{"formula": "PdPbSe", "sg": "Pca2_1", "xc": "r2SCAN", "mean atomic volume [Å³ per atom]": 22.4}
{"formula": "ordered RbTe0.5Se0.5S2", "sg": "P1", "xc": "PET-OMAD-S (machine-learned potential)", "formation energy per atom [eV per atom]": -0.53}
{"formula": "Pt2B", "sg": "Pnnm", "xc": "LDA", "electronic DOS in a window of about ±0.4 eV centered on the Fermi energy [states/eV per atom]": 0.321}
{"formula": "BaAuGa", "sg": "Pnma", "xc": "PBEsol", "formation energy per atom [eV per atom]": -0.61}
{"formula": "ordered Zr0.5Ti0.5Co2", "sg": "F-43m", "xc": "PBEsol+DMFT", "computed band gap [eV]": 0.00}
{"formula": "ordered Sc0.5In0.5N", "sg": "P-4m2", "case": "periodic 1/1 multilayer", "xc": "PBEsol", "mean atomic volume [Å³ per atom]": 14.8}
{"formula": "NbPt2", "sg": "Immm", "xc": "r2SCAN", "mean atomic volume [Å³ per atom]": 15.8, "observed": "volume = 15.60 Å³/atom (diffraction)"}
{"formula": "B11 TiAu", "sg": "P4/nmm", "xc": "HSE06", "electronic DOS in a window of about ±0.4 eV centered on the Fermi energy [states/eV per atom]": 0.385}
{"formula": "Ta4WRu", "sg": "P4/mmm", "xc": "AM05", "electronic DOS in a window of about ±0.4 eV centered on the Fermi energy [states/eV per atom]": 0.562}
{"formula": "Sr2Y2Ag2SeSTe4", "sg": "Amm2", "xc": "MACE-MPA-0 (machine-learned potential)", "G_H [GPa]": 22.01, "E_Hill [GPa]": 55.18, "largest normal-mode wavenumber at the simulation cell's Brillouin-zone center [1/cm]": 214.1, "Poisson's ratio from the Hill-averaged bulk and shear moduli": 0.254, "speed of sound (longitudinal, polycrystalline) [km/s]": 3.413, "speed of sound (shear waves, polycrystal) [km/s]": 1.961}
{"formula": "BaEuZn4Si3Ge", "sg": "Cm", "case": "periodic 2/2 multilayer", "xc": "HSE06", "computed band gap [eV]": 0.00}
{"formula": "CdHgO2", "sg": "Pmma", "case": "1 + 1 superlattice", "xc": "rev-vdW-DF2", "electronic DOS in a window of about ±0.4 eV centered on the Fermi energy [states/eV per atom]": 0.191}